Simulation summary

TiPdCuIn [F-43m, No. 216] | DFT (LDA) | density of states within about 0.2 eV of the Fermi level: 0.478 states/eV per atom | mean Fermi velocity: 3.370 10⁵ m/s
vulcanite CuTe [Pmmn], +4.5% biaxial strain in the (001) plane, other dimensions held | HSE06+D3(BJ) | calculated band gap: 0.00 eV
Mo2GaC [R3m] | SevenNet-0 (machine-learned potential) | volume: 13.6 Å³ per atom
Pb₄GeS₄Se [R3m, No. 160] | hybrid DFT (HSE06) | volume: 25.9 Å³ per atom
La2FeZnO6 [R-3] | DFT-PBEsol | volume: 11.4 Å³ per atom
BaPt₂Li₄ [I4/mmm, No. 139], with the lattice vectors of BaPt₂Au₄ | HSE03 | density of states within about 0.2 eV of the Fermi level: 0.479 states/eV per atom
ordered CoSn₀.₂₅Si₁.₇₅ [P-43m, No. 215] | DFT (r2SCAN) | density: 5.710 g/cm³ | mean distance to the nearest neighbour: 2.320 Å | lattice constant a: 5.431 Å | mean distance from Si to its 4 nearest neighbours: 2.339 Å | mean distance from Sn to its 4 nearest neighbours: 2.451 Å
ordered Sn₀.₇₅Ge₀.₂₅Se [Cm, No. 8] | rVV10 | volume: 32.6 Å³ per atom
WAlO₄ [C2/m, No. 12], (010)-plane biaxial strain: -0.5% | r2SCAN-L | calculated smallest direct gap: 1.368 eV
Sr₂PdCu [R3m, No. 160], (11-20)-plane biaxial strain: -3% | DFT-PBEsol | lowest optical phonon at the zone centre (negative if imaginary): 74.70 cm⁻¹
half-Heusler NaCdAs | SCAN+rVV10 | volume: 22.9 Å³ per atom; vs expt.: NaCdAs (Pnma): volume = 22.71 Å³/atom (diffraction)
Rb₂CaMgF₆ [Fm-3m, No. 225] | hybrid DFT (HSE06) | calculated band gap: 9.22 eV